Computed values

HfMo₅CN₅ (P3m1, #156), -4.5% biaxial strain parallel to (112̄0) | PET-OMAD-S (machine-learned potential) | volume 9.7 Å^3/atom
CSi₄ (Imma, #74) | GFN1-xTB (tight binding) | volume 17.1 Å^3/atom
SnWO₅ (I4mm, #107) | revTPSS | volume 19.1 Å^3/atom
In₄AlAsSb₄ (R3̄m, #166) | DFT (LDA) | volume 25.1 Å^3/atom
ordered WSe₀.₂₅Te₁.₇₅ (Pm, #6), +4.5% biaxial strain parallel to (001) | r²SCAN+D3(BJ) | volume 26.3 Å^3/atom
half-Heusler TaFeSb | DFT-PBE | volume 17.6 Å^3/atom
SrMgOS (R3m, #160) | DFT-PBEsol | volume 17.3 Å^3/atom
chalcopyrite CuInSe2 (I-42d), at 0.5 GPa | SevenNet-l3i5 (machine-learned potential) | volume 25.2 Å^3/atom [measured: CuInSe2 (I-42d) at ambient pressure: volume 24.30 Å³/atom (293 K, diffraction)]
cubic ZnTe | bond-order (force field) | volume 27.4 Å^3/atom [measured: volume 28.08 Å³/atom (diffraction)]
MgCoNi₂C (P4/mmm, #123) | DFT (LDA) | volume 10.3 Å^3/atom
Ca₄CI₄ (I4/mmm, #139) | DFT-PBEsol | volume 28.4 Å^3/atom
NbP (I41md), at 7.5 GPa | DFT-PBE | volume 15.4 Å^3/atom
NaScZn₄N₄ (P2/m, #10) | DFT-r2SCAN | volume 11.4 Å^3/atom
SiGe₂ (P3̄m1, #164) | DFT-PBE | volume 22.7 Å^3/atom
AuAgPb₆ (R3̄m, #166) | DFT-PBE | volume 28.9 Å^3/atom
Sn3CdO4 (C2/m), +3.6% biaxial strain in the (001) plane | rev-vdW-DF2 | volume 17.1 Å^3/atom